DFT results

When the (0 0 1) surface of Pt2Mo-type Ni2Mo (no spin) is calculated with r2SCAN meta-GGA, the workfunction is 5.16 eV. We ran r2SCAN, against HSE06's band edges on Ni in an interstitial position in SnBi12O20 (I23) and found that its donor level below the CBM is 0.71 eV, its acceptor level above the VBM is 3.16 eV and its trap depth of the deepest defect level, relative to the nearest band edge is 1.46 eV. We ran an estimate of Ce³⁺'s light (PBEsol ΔSCF and a learned potential's force constants, scaled to measurement) on Hf2Y2Sr2O9 (P-3c1) (site: Sr) and found that its estimated Ce³⁺ 5d–4f photoluminescence (PL) energy is 1.96 eV. When the (001) surface of Ba4Zr3O10 (I4/mmm) is calculated with the study of adsorption in HSE06+D4 (starting from r2SCAN's structures), the F* adsorption energy ΔE_ads (hybrid DFT, HSE06+D4) is 0.861 eV. When SbAsTe3 (C2/m) is calculated with r2SCAN+rVV10, the bulk modulus B0 is 26 GPa. When the (10-12) surface of Nb2Zr3Ge3 (P6_3/mcm) is calculated with r2SCAN meta-GGA, the γ_surf is 2.08 J m-2. When KMnPO4·H2O (Pmn21) is calculated with r2SCAN+U, the formation energy from the elements is -2.08 eV atom⁻¹. We ran r2SCAN meta-GGA on the (0 0 1) surface of Bi4HgPd6Sr (P-1) and found that its γ_surf is 0.61 J m-2.